Q: What does GGA-PBE give for the (010) surface of TiNbO4 [Pnc2] (9.3 Å film)?
A: The CBM depth below vacuum is 4.55 eV.

Task: estimate the LAK result for Ag2LiCl2Br (11-20) [P3m1, trigonal] (film thickness 5.8 Å).
Answer: CBM depth below vacuum 4.03 eV

Q: What does GGA-PBE give for the (110) surface plane of orthorhombic tridymite (silica) [C2221, orthorhombic] (film thickness 4.4 Å)?
A: The CBM depth below vacuum is 2.94 eV.
In experiments on SiO2 (phase not stated), the electron affinity is 0.9 eV.

Task: estimate the GGA-PBEsol result for the (0001) surface of InGaO3 [R-3] (9.5 Å film).
Answer: CBM depth below vacuum 4.63 eV

Q: What does GGA-PBEsol give for lithium calcium aluminum fluoride (11-20) [P312, trigonal] (film thickness 5.0 Å)?
A: The CBM depth below vacuum is 2.12 eV.

Task: estimate the GGA-PBEsol result for ordered InAs0.8Sb0.2 (100) [I-4m2, tetragonal] (film thickness 6.6 Å).
Answer: CBM depth below vacuum 4.55 eV

Task: estimate the PBE+D3(BJ) result for ordered In0.5Ga0.5P (110) [Pmn21, orthorhombic] (film thickness 10.7 Å).
Answer: CBM depth below vacuum 3.45 eV

Task: estimate the r2SCAN+rVV10 result for an ultrathin sheet of bulk Janus 3R-MoSSe (2 ML) (remark: doubtful).
Answer: CBM depth below vacuum 5.14 eV

Task: estimate the DFT-LDA result for cubic CsO4Cl (001) (film thickness 4.0 Å).
Answer: CBM depth below vacuum 1.56 eV

Task: estimate the DFT-LDA result for CdZn2S3 (100) [I-4m2, tetragonal] (film thickness 7.9 Å).
Answer: CBM depth below vacuum 3.81 eV

Q: What does DFT-LDA give for zinc selenide (110) (film thickness 14.2 Å)?
A: The CBM depth below vacuum is 4.52 eV.
In experiments on the (110) surface of ZnSe (F-43m), the electron affinity is 4.12 eV ((110) face, photoemission ionisation energy minus band gap).

Task: estimate the r²SCAN result for wurtzite mercury sulfide (10-10) (film thickness 10.8 Å).
Answer: CBM depth below vacuum 5.04 eV

Task: estimate the r2SCAN+D4 result for CaIn2P2 (11-20) [P63/mmc, hexagonal] (film thickness 4.0 Å).
Answer: CBM depth below vacuum 3.44 eV

Q: What does GGA-PBEsol give for β-potassium bismuth sulfide (11-20) (film thickness 10.2 Å)?
A: The CBM depth below vacuum is 3.20 eV.

Task: estimate the PBE+D3 result for wurtzite gallium arsenide (11-20) [P63mc, hexagonal] (film thickness 8.0 Å).
Answer: CBM depth below vacuum 3.76 eV
As measured, GaAs (F-43m) has an electron affinity of 4.07 eV (300 K).

Q: What does HSE06@PBE give for an ultrathin sheet of Sn3S2Se4 [Cm, monoclinic] (thickness 1 layer) (remark: doubtful)?
A: The CBM depth below vacuum is 4.94 eV.